Computed values

When hexagonal close-packed Ca (initial structure: hcp) is calculated with DFT (PBEsol), the density of states within about 0.2 eV of the Fermi level is 1.241 states/eV per atom, the mean Fermi velocity is 3.255 10⁵ m/s, the Drude plasma energy (mean over directions) is 3.198 eV, the Drude plasma energy (in the basal plane) is 2.869 eV, the Drude plasma energy (along c) is 3.771 eV and the resistivity times mean free path, ρλ (mean over directions) is 21.79 10⁻¹⁶ Ω m². We ran SCAN on Hg1 In1 O2 (space group P63/mmc, #194) and found that its density of states within about 0.2 eV of the Fermi level is 0.360 states/eV per atom. When fluorite-type PtSn2 (space group Fm-3m, #225) (+3% [111] uniaxial strain) is calculated with DFT (PBE), the density of states within about 0.2 eV of the Fermi level is 0.352 states/eV per atom and the mean Fermi velocity is 8.609 10⁵ m/s. When L12 Ag3Mg (space group Pm-3m) is calculated with BLYP (remark: doubtful), the density of states within about 0.2 eV of the Fermi level is 0.295 states/eV per atom. We ran DFT (LDA) on rock-salt LaP (space group Fm-3m) (at 8 GPa) (remark: doubtful) and found that its density of states within about 0.2 eV of the Fermi level is 0.142 states/eV per atom. We ran AM05 on Mo3 Ti1 (space group Cmmm, #65) and found that its density of states within about 0.2 eV of the Fermi level is 0.872 states/eV per atom and its mean Fermi velocity is 4.547 10⁵ m/s. When TiTa2NbGe4 (space group I-4m2) is calculated with r2SCAN+SOC, the density of states within about 0.2 eV of the Fermi level is 0.617 states/eV per atom. When N2 Nb1 V1 (space group P-6m2, #187) is calculated with DFT (PBE), the density of states within about 0.2 eV of the Fermi level is 0.314 states/eV per atom and the mean Fermi velocity is 3.093 10⁵ m/s. We ran DFT (r2SCAN) on D022 NbAl3 (space group I4/mmm) and found that its density of states within about 0.2 eV of the Fermi level is 0.114 states/eV per atom. As measured, NiSi2 (Fm-3m) has a plasma energy of 4.6 eV (Drude fit to optical constants). We ran DFT (r2SCAN) on NiSi2 (space group Fm-3m) and found that its density of states within about 0.2 eV of the Fermi level is 0.271 states/eV per atom, its mean Fermi velocity is 6.649 10⁵ m/s, its Drude plasma energy (mean over directions) is 5.389 eV and its resistivity times mean free path, ρλ (mean over directions) is 13.71 10⁻¹⁶ Ω m². When C2 Mo1 Nb1 Ta1 (space group R3m, #160) is calculated with DFT (r2SCAN), the density of states within about 0.2 eV of the Fermi level is 0.495 states/eV per atom, the Drude plasma energy (mean over directions) is 5.738 eV, the Drude plasma energy (in the basal plane) is 5.339 eV, the Drude plasma energy (along c) is 6.461 eV, the resistivity times mean free path, ρλ (mean over directions) is 8.790 10⁻¹⁶ Ω m² and the resistivity times mean free path, ρλ (in the basal plane) is 9.696 10⁻¹⁶ Ω m². When Ca1 Cu5 (space group P6/mmm, #191) is calculated with DFT (LDA), the density of states within about 0.2 eV of the Fermi level is 0.447 states/eV per atom. We ran DFT (PBE) on Mo1 Ta1 W2 (space group P4mm, #99) (same cell size and shape as TiTaW2) and found that its density of states within about 0.2 eV of the Fermi level is 0.432 states/eV per atom and its mean Fermi velocity is 7.320 10⁵ m/s. When delta′-NbN (space group P63/mmc, #194) is calculated with vdW-DF, the density of states within about 0.2 eV of the Fermi level is 0.210 states/eV per atom and the mean Fermi velocity is 4.110 10⁵ m/s. When Li1 Zr1 (space group Pm-3m, #221) is calculated with DFT (r2SCAN), the density of states within about 0.2 eV of the Fermi level is 0.978 states/eV per atom, the mean Fermi velocity is 3.327 10⁵ m/s, the Drude plasma energy (mean over directions) is 4.174 eV and the resistivity times mean free path, ρλ (mean over directions) is 10.72 10⁻¹⁶ Ω m². We ran DFT (PBE) on fluorite-type LuH2 (space group Fm-3m) and found that its density of states within about 0.2 eV of the Fermi level is 0.193 states/eV per atom and its mean Fermi velocity is 7.221 10⁵ m/s. We ran rev-vdW-DF2 on Au5 Sn1 (space group R32, #155) (+1.6% [0001] uniaxial strain) and found that its density of states within about 0.2 eV of the Fermi level is 0.247 states/eV per atom. When Ag3 I1 O1 (space group Pm-3m, #221) is calculated with PBEsol+D3(BJ), the density of states within about 0.2 eV of the Fermi level is 0.260 states/eV per atom. When B20 PtAl (space group P213, #198) is calculated with DFT (r2SCAN), the density of states within about 0.2 eV of the Fermi level is 0.153 states/eV per atom. We ran PW91 on AgZn2 (space group I4/mcm) and found that its density of states within about 0.2 eV of the Fermi level is 0.290 states/eV per atom. We ran DFT (PBE) on hexagonal diamond Sn (space group P63/mmc, #194) (remark: doubtful) and found that its density of states within about 0.2 eV of the Fermi level is 0.050 states/eV per atom. When C1 Ti1 W1 (space group P3m1, #156) is calculated with DFT (r2SCAN), the density of states within about 0.2 eV of the Fermi level is 0.243 states/eV per atom, the mean Fermi velocity is 2.362 10⁵ m/s, the shear modulus (Hill average) is 133.5 GPa, the Young's modulus (Hill average) is 341.4 GPa, the elastic constant C11 is 471.8 GPa and the elastic constant C12 is 174.9 GPa. We ran LDA (VWN) on Ba1 P2 Ru2 (space group I4/mmm, #139) and found that its density of states within about 0.2 eV of the Fermi level is 0.323 states/eV per atom. When perovskite Ti3AlC is calculated with optB88-vdW, the density of states within about 0.2 eV of the Fermi level is 0.624 states/eV per atom. When Cu1 Li2 P1 (space group P63/mmc, #194) is calculated with DFT (PBEsol), the density of states within about 0.2 eV of the Fermi level is 0.091 states/eV per atom, the shear modulus (Hill average) is 49.18 GPa, the Young's modulus (Hill average) is 118.1 GPa, the elastic constant C11 is 182.5 GPa, the elastic constant C12 is 50.89 GPa and the elastic constant C13 is 16.38 GPa. When Mo1 Si1 W1 (space group F-43m, #216) is calculated with DFT (r2SCAN), the density of states within about 0.2 eV of the Fermi level is 0.607 states/eV per atom and the mean Fermi velocity is 5.805 10⁵ m/s. When Si4 V1 W1 (space group P4/mmm, #123) is calculated with DFT (LDA), the density of states within about 0.2 eV of the Fermi level is 0.307 states/eV per atom. We ran PW91 on hcp Sc (space group P63/mmc) and found that its density of states within about 0.2 eV of the Fermi level is 2.056 states/eV per atom and its mean Fermi velocity is 2.242 10⁵ m/s. When C2 Ta1 Ti1 (space group P4/mmm, #123) is calculated with DFT (PBE), the density of states within about 0.2 eV of the Fermi level is 0.294 states/eV per atom and the mean Fermi velocity is 6.943 10⁵ m/s. In the lab, TiB2 (P6/mmm) shows a shear modulus of 259 GPa (ceramic, extrapolated to zero porosity), a Young's modulus of 565 GPa (polycrystal, 293 K, evaluated trend of published measurements), a C11 of 654.4 GPa (single crystal, 300 K), a C12 of 48 GPa (single crystal, dynamic resonance) and a C13 of 95.25 GPa (single crystal, 300 K). When AlB2-type TiB2 (space group P6/mmm) is calculated with DFT (PBEsol), the density of states within about 0.2 eV of the Fermi level is 0.125 states/eV per atom, the shear modulus (Hill average) is 269.1 GPa, the Young's modulus (Hill average) is 603.4 GPa, the elastic constant C11 is 674.8 GPa, the elastic constant C12 is 71.87 GPa and the elastic constant C13 is 111.2 GPa. We ran rSCAN on bcc Ba and found that its density of states within about 0.2 eV of the Fermi level is 1.271 states/eV per atom and its mean Fermi velocity is 3.759 10⁵ m/s. We ran PBEsol+D3(BJ) on rocksalt LuS (space group Fm-3m, #225) and found that its density of states within about 0.2 eV of the Fermi level is 0.389 states/eV per atom, its mean Fermi velocity is 9.983 10⁵ m/s, its shear modulus (Hill average) is 56.25 GPa, its Young's modulus (Hill average) is 146.3 GPa, its elastic constant C11 is 329.5 GPa and its elastic constant C12 is 18.40 GPa.